{"formula": "LaAu2Si2 (lanthanum gold silicide)", "sg": "I4/mmm, tetragonal", "xc": "r²SCAN", "cell volume per atom [Å^3/atom]": 20.1, "lab value": "volume 19.15 Å³/atom (diffraction)"}
{"formula": "InSiO3", "sg": "P-31m, trigonal", "xc": "LDA", "cell volume per atom [Å^3/atom]": 13.2}
{"formula": "Rb2BiSbO4", "sg": "C2, monoclinic", "xc": "MS0", "cell volume per atom [Å^3/atom]": 21.7}
{"formula": "SrCaP (strontium calcium phosphide)", "sg": "P2/m, monoclinic", "xc": "r²SCAN+rVV10", "cell volume per atom [Å^3/atom]": 38.3}
{"formula": "NaGeP", "sg": "P63mc, hexagonal", "xc": "AM05", "cell volume per atom [Å^3/atom]": 21.6}
{"formula": "SrMgAu2In2", "sg": "P-3m1", "xc": "r²SCAN", "cell volume per atom [Å^3/atom]": 24.3}
{"formula": "HfTiN2O", "sg": "I4mm", "xc": "PET-OMAD-S (machine-learned potential)", "cell volume per atom [Å^3/atom]": 15.4}
{"formula": "intermetallic Ta3In", "sg": "P4/mmm, tetragonal", "case": "(100) in-plane biaxial strain of -2.4%", "xc": "r²SCAN", "cell volume per atom [Å^3/atom]": 18.3}
{"formula": "In3NbTe2 (indium niobium telluride)", "sg": "I4/mmm, tetragonal", "xc": "GGA-PBEsol", "cell volume per atom [Å^3/atom]": 27.1}
{"formula": "In2AsBi", "sg": "I-42d, tetragonal", "xc": "GAM", "cell volume per atom [Å^3/atom]": 36.9}
{"formula": "Sr2CdSb2 (strontium cadmium antimonide)", "sg": "Cmc21, orthorhombic", "xc": "r²SCAN", "cell volume per atom [Å^3/atom]": 34.1}
{"formula": "intermetallic ScAl3", "sg": "R-3m, rhombohedral", "xc": "GGA-PBEsol", "cell volume per atom [Å^3/atom]": 16.9}